{"compound": "NdCo₄B", "space_group": "P6/mmm", "method": "DFT (r2SCAN)", "volume [Å³/atom]": 12.7, "experiment": "volume 12.84 Å³/atom (diffraction)"}
{"compound": "NaBS₂O₈", "space_group": "P-4", "method": "DFT (r2SCAN)", "volume [Å³/atom]": 12.0}
{"compound": "Os₃Ir₂Cu", "space_group": "P-6m2", "method": "DFT (r2SCAN)", "volume [Å³/atom]": 13.8}
{"compound": "rhombohedral BFO", "method": "DFT (r2SCAN)", "volume [Å³/atom]": 12.4, "experiment": "volume 12.46 Å³/atom (298 K, diffraction)"}
{"compound": "Li3NiCu5Ge3", "space_group": "P4/nmm", "method": "DFT (r2SCAN)", "volume [Å³/atom]": 12.2}
{"compound": "ThFe₂Co₃", "space_group": "P6/mmm", "method": "DFT (r2SCAN)", "volume [Å³/atom]": 14.7}
{"compound": "KYZrS₄", "space_group": "Pmma", "method": "r²SCAN+rVV10", "volume [Å³/atom]": 27.6}
{"compound": "Cs3Ag2AuSb2", "space_group": "C2/m", "method": "DFT (r2SCAN)", "volume [Å³/atom]": 37.6}
{"compound": "LiBCO4", "space_group": "I-4", "method": "DFT (r2SCAN)", "volume [Å³/atom]": 7.5}
{"compound": "manganese dioxide (MnO₂)", "space_group": "P2/m", "method": "r²SCAN+U", "volume [Å³/atom]": 10.2, "experiment": "MnO2 (P42/mnm): volume 9.25 Å³/atom (diffraction)"}
{"compound": "Cs₂Mo₆O₁₉", "space_group": "Fm-3m", "method": "r²SCAN+U", "volume [Å³/atom]": 17.1}
{"compound": "AIS (AgInS₂)", "space_group": "Pna2₁", "method": "hybrid DFT (HSE06)", "volume [Å³/atom]": 24.9, "experiment": "volume 24.22 Å³/atom (diffraction)"}
{"compound": "BaCuAs", "space_group": "P6₃/mmc", "method": "DFT (PBEsol)", "volume [Å³/atom]": 24.1}
{"compound": "RbAg₃HgS₂", "space_group": "P-3m1", "method": "DFT (r2SCAN)", "volume [Å³/atom]": 30.1}
{"compound": "ScIrTe", "space_group": "F-43m", "method": "r²SCAN+rVV10", "volume [Å³/atom]": 20.6}
{"compound": "Rh₂HfSi", "space_group": "P6₃/mmc", "method": "DFT (PBE)", "volume [Å³/atom]": 16.0}
{"compound": "K₂Ag₃Pb₂O₆", "space_group": "P-31m", "method": "DFT (r2SCAN)", "volume [Å³/atom]": 16.9}
{"compound": "MgAlSiN₃", "space_group": "Cc", "method": "DFT (r2SCAN)", "volume [Å³/atom]": 10.5}
{"compound": "Fe₈Co₂Be₅Si₅", "space_group": "I4/m", "method": "DFT (r2SCAN)", "volume [Å³/atom]": 9.7}
{"compound": "CeGa₂", "space_group": "P6/mmm", "method": "DFT (PBE)", "volume [Å³/atom]": 22.5}
{"compound": "Mg₃Fe₃O₈", "space_group": "R-3m", "method": "DFT (r2SCAN)", "volume [Å³/atom]": 10.3}
{"compound": "NaFeSe₂", "space_group": "C2/c", "method": "r²SCAN+rVV10", "volume [Å³/atom]": 23.8}
{"compound": "CsNaSiO₃", "space_group": "Fmmm", "method": "DFT (r2SCAN)", "volume [Å³/atom]": 17.9}
{"compound": "ZnPdF₆", "space_group": "P2₁/c", "method": "r²SCAN+rVV10", "volume [Å³/atom]": 12.5, "experiment": "ZnPdF6 (R-3): volume 12.10 Å³/atom (diffraction)"}
{"compound": "K₄Au₇Ge₂", "space_group": "R-3m", "method": "DFT (PBE)", "volume [Å³/atom]": 27.5, "experiment": "volume 25.47 Å³/atom (diffraction)"}
{"compound": "CsSrCrUO₆", "space_group": "F-43m", "method": "hybrid DFT (HSE06)", "volume [Å³/atom]": 13.9}
{"compound": "EuCu₄As₂", "space_group": "R-3m", "method": "r²SCAN+rVV10", "volume [Å³/atom]": 15.9, "experiment": "volume 16.71 Å³/atom (diffraction)"}
{"compound": "PbBi₂O₄Br₂", "space_group": "Cmce", "method": "r²SCAN+rVV10", "volume [Å³/atom]": 20.7}
{"compound": "ZrTe3", "space_group": "P21/m", "method": "r²SCAN+D4", "volume [Å³/atom]": 29.9, "experiment": "volume 28.95 Å³/atom (293 K, diffraction)"}
{"compound": "NaBiCd2F8", "space_group": "I4/mmm", "method": "DFT (r2SCAN)", "volume [Å³/atom]": 13.5}
{"compound": "NaAlSn₂", "space_group": "C222₁", "method": "DFT (PBE)", "volume [Å³/atom]": 28.3}
{"compound": "AgInTe2", "space_group": "P-4m2", "method": "r²SCAN+rVV10", "volume [Å³/atom]": 33.4, "experiment": "AgInTe2 (I-42d): volume 33.02 Å³/atom (diffraction)"}